Task: estimate the DFT-r2SCAN result for the NbInS₂(11-20) surface (P-6m2, #187) (8.2 Å thick film).
Answer: average nearest-neighbor distance 2.526 Å, extent of the slab's atomic coordinates along the surface normal 6.973 Å and shortest nearest-neighbor distance 2.380 Å

Q: What does vdW-DF-C09 give for HfZr₂AuN (P4/mmm, #123)?
A: The volume per atom is 17.0 A^3/atom.

Q: What does r2SCAN50 give for Sb substituting for Ca in CaV₂O₅ (Pmmn, #59) (1-in-4 replacement)?
A: The calculated widest band gap in the vicinity of the Fermi level is 3.188 eV, the calculated energy separation between the highest filled and lowest empty states is 2.603 eV, the M_tot per cell is 1 Bohr magnetons and the highest spin magnetic moment among all atomic sites is 1.192 Bohr magnetons.

Task: estimate the DFT (LDA) result for As substituting for Ir in L10 NbIr (1-in-16 replacement).
Answer: density of electronic states g(E) within roughly 0.4 eV on either side of the Fermi level 0.770 states/eV per atom

Q: What does DFT-r2SCAN give for Ac₂Cd₂AsPO₂ (Imma, #74)?
A: The electron band mass is 0.23 m_e.

Q: What does HSE03 give for the InAlTe₃(001) surface (P2₁/c, #14) (11.1 Å thick film)?
A: The calculated energy gap is 1.43 eV.

Q: What does DFT-PBEsol give for KV₂Br₃Cl₃ (Cm, #8)?
A: The density of electronic states g(E) within roughly 0.4 eV on either side of the Fermi level is 0.666 states/eV per atom, the spin polarisation of the electronic states near the Fermi level is 100 %, the highest spin magnetic moment among all atomic sites is 2.163 Bohr magnetons and the alloy formation enthalpy from the P-31m parent compounds KV₂Cl₆ and KV₂Br₆ is 0.769 meV/atom.

In experiments on Pt5Ga3 (Cmmm), the volume is 14.74 Å³/atom (diffraction).
Task: estimate the DFT-r2SCAN result for Pt₅Ga₃ (Pbam, #55).
Answer: volume per atom 14.9 A^3/atom